beta-Co was studied in SevenNet-0 (machine-learned potential), where its G_H equals 56.43 GPa, its Hill Young's modulus E_H equals 146.8 GPa, its elastic stiffness constant C11 equals 168.5 GPa, its elastic stiffness constant C12 equals 99.44 GPa, its elastic stiffness constant C44 equals 78.41 GPa and its ν_VRH equals 0.300. Experimentally, Co (Fm-3m) has a Young's modulus of 199.7 GPa (β (fcc), 298 K), a C11 of 225 GPa (298 K), a C12 of 160 GPa (298 K), a C44 of 92 GPa (298 K) and a Poisson's ratio of 0.337 (β (fcc), 298 K). Experimentally, Co (P63/mmc) has a shear modulus of 79.3 GPa. Within PET-OMat-S (machine-learned potential), YScAlN3 (Cm) is found to have a G_H of 104.5 GPa and a Hill Young's modulus E_H of 257.5 GPa. ordered Sn0.5Ge0.5S (R-3m, #166) was studied in MACE-MPA-0 (machine-learned potential), where its G_H equals 25.83 GPa, its Hill Young's modulus E_H equals 68.45 GPa, its elastic stiffness constant C11 equals 95.47 GPa, its elastic stiffness constant C12 equals 39.56 GPa, its elastic stiffness constant C13 equals 56.58 GPa and its elastic stiffness constant C33 equals 91.36 GPa. Within DFT (r2SCAN), zinc-blende InN is found to have a G_H of 54.70 GPa, a Hill Young's modulus E_H of 145.1 GPa, an elastic stiffness constant C11 of 177.2 GPa, an elastic stiffness constant C12 of 120.2 GPa and an elastic stiffness constant C44 of 84.41 GPa. Within PET-OMat-S (machine-learned potential), Al2Zr4CN (P312, #149) is found to have a G_H of 84.62 GPa, a Hill Young's modulus E_H of 206.9 GPa, a maximum zone-centre vibrational frequency of the computational cell of 580.2 1/cm and an E − E(P-3m1 ordering) of -17.17 meV atom⁻¹. Hf2Zr2VN5 (R-3m) was studied in PET-OMat-S (machine-learned potential), where its G_H equals 135.6 GPa, its Hill Young's modulus E_H equals 342.0 GPa, its elastic stiffness constant C11 equals 402.5 GPa, its elastic stiffness constant C12 equals 146.4 GPa, its elastic stiffness constant C13 equals 164.0 GPa and its elastic stiffness constant C33 equals 391.6 GPa. Within DFT-LDA, CuAgS (Cmcm, #63) (remark: doubtful) is found to have a G_H of 19.45 GPa, a Hill Young's modulus E_H of 52.91 GPa, a ν_VRH of 0.360, a speed of sound (longitudinal, polycrystalline) of 3.663 km/s, a transverse elastic wave velocity in the polycrystal of 1.712 km/s and a Θ_D (elastic) of 223.3 K. Within PET-MAD-S 1.6 (machine-learned potential), GaAl3B2P6 (Cm) is found to have a G_H of 67.75 GPa, a Hill Young's modulus E_H of 165.1 GPa, a ν_VRH of 0.218, an estimated Vickers hardness (empirical correlation) of 10.23 GPa, a speed of sound (longitudinal, polycrystalline) of 8.103 km/s and a transverse elastic wave velocity in the polycrystal of 4.864 km/s. Within LAK, layered hexagonal AlN (P63/mmc) (at 10 GPa) is found to have a G_H of 148.5 GPa, a Hill Young's modulus E_H of 375.4 GPa and an enthalpy relative to the wurtzite phase of 88.59 meV atom⁻¹. Measurements on AlN (P63mc) at ambient pressure find a shear modulus of 135 GPa (isotropic average of measured elastic constants) and a Young's modulus of 310 GPa (ceramic, 99.8% pure). Within MACE-MPA-0+D3(BJ) (machine-learned potential), Al2GaScO6 (R3, #146) is found to have a G_H of 103.5 GPa, a Hill Young's modulus E_H of 266.4 GPa, an elastic stiffness constant C11 of 384.8 GPa, an elastic stiffness constant C12 of 167.2 GPa, an elastic stiffness constant C13 of 119.7 GPa and an elastic stiffness constant C33 of 312.3 GPa. Within MACE-MPA-0 (machine-learned potential), Au5Sb (R32, #155) is found to have a G_H of 9.34 GPa, a Hill Young's modulus E_H of 27.26 GPa, an elastic stiffness constant C11 of 124.2 GPa, an elastic stiffness constant C12 of 107.1 GPa, an elastic stiffness constant C13 of 103.5 GPa and an elastic stiffness constant C33 of 118.0 GPa. beta-In2Se3 was studied in DFT-LDA, where its G_H equals 22.54 GPa, its Hill Young's modulus E_H equals 57.83 GPa, its elastic stiffness constant C11 equals 108.4 GPa, its elastic stiffness constant C12 equals 40.17 GPa, its elastic stiffness constant C13 equals 25.67 GPa and its elastic stiffness constant C33 equals 44.86 GPa.